We ran HSE06@PBE on Ga₃PAs₂(010) surface [Imm2] (film thickness 11.8 Å) and found that its calculated direct band gap is 1.997 eV.
When InGaAsSb(112̄0) surface [R3m] (film thickness 4.3 Å) is calculated with PBE, the calculated direct band gap is 1.544 eV.
We ran HSE06@PBE on Ga₃P₂As [Imm2] and found that its calculated direct band gap is 1.851 eV.
When a (112̄0)-cut slab of Ga₂AlAs₃ (around 8 Å thick, {110} surface in the parent cubic setting) is calculated with HSE06@PBE, the calculated direct band gap is 2.087 eV.
When SiO2 [C2221] is calculated with HSEsol, the calculated direct band gap is 7.486 eV. In the lab, SiO2 (P42/mnm) shows an optical gap of 8.75 eV (single crystal, 290 K, optical absorption threshold).
We ran r2SCAN on InGa₃AlP₅ [R3m] and found that its calculated direct band gap is 1.561 eV.
We ran PBEsol on GaPO₄(100) surface [I4̄] (film thickness 9.9 Å) and found that its calculated direct band gap is 3.252 eV. In the lab, bulk GaPO4 (P3121) shows a band gap of 7.1 eV.
We ran HSE06@PBE on a two-dimensional crystal of CaH₂O₂ [P3̄m1] (2 monolayers) and found that its calculated direct band gap is 5.373 eV.
We ran PBEsol on In₂Al₂BAs₅ [Cm] and found that its calculated direct band gap is 0.338 eV.
We ran PBE0@PBE on a (110) film of CsCl (about 8 Å thick, with Ag for the outermost Cs) and found that its calculated direct band gap is 2.856 eV.
We ran revTPSS on Li2SnN2 [P-3m1] and found that its calculated direct band gap is 2.009 eV.
We ran PBE on the (110) surface of CdO [F-43m] (7.1 Å film) and found that its calculated direct band gap is 0.601 eV. In experiments on bulk CdO (rocksalt, Fm-3m), the smallest direct gap is 2.3 eV (optical band gap).
We ran HSE06@PBE on BN [P-6m2] and found that its calculated direct band gap is 5.803 eV. When BN (hexagonal (layered), P63/mmc) is measured, the smallest direct gap is 6.42 eV (film, 300 K, photocurrent excitation spectroscopy).
We ran PBE0@PBE on MgPbSSe(112̄0) surface [R3m] (film thickness 6.1 Å) and found that its calculated direct band gap is 2.144 eV.
When SrAgSeF(100) surface [P4/nmm] (film thickness 10.5 Å) is calculated with HSE06@PBE, the calculated direct band gap is 1.561 eV.
We ran r2SCAN on SiSn [P6₃mc] and found that its calculated direct band gap is 0.438 eV.
When CdMgS₂(112̄0) surface [P3m1] (film thickness 4.1 Å) is calculated with HSE06@PBE, the calculated direct band gap is 3.912 eV.
We ran HSE06 on zincblende BP [F4̄3m] and found that its calculated direct band gap is 4.374 eV. In the lab, BP (F-43m) shows a smallest direct gap of 4.25 eV (film, photo- and electroreflectance).
When orthorhombic FeTe₂ is calculated with optB88-vdW, the calculated direct band gap is 0.689 eV.
When HfGeO₄ [I4₁/a] is calculated with PBEsol, the calculated direct band gap is 4.329 eV.
When NaBiS₂(112̄0) surface [R3̄m] (film thickness 4.1 Å) is calculated with HSE06, the calculated direct band gap is 3.300 eV. In the lab, NaBiS2 (alloy, Fm-3m) shows a band gap of 1.4 eV (nanostructure, optical absorption).
We ran PBE on LuTaO₄ [Pc] and found that its calculated direct band gap is 3.778 eV.
When GeBi₂Te₄ [R3m] is calculated with PBE, the calculated direct band gap is 0.375 eV. In the lab, GeBi2Te4 (trigonal, R-3m) shows a band gap of 0.19 eV.
When the (11-20) surface of wurtzite GaAs [P63mc] (4.1 Å film) is calculated with HSE06@PBE, the calculated direct band gap is 2.445 eV. In the lab, bulk GaAs (zincblende, F-43m) shows a band gap of 1.43 eV.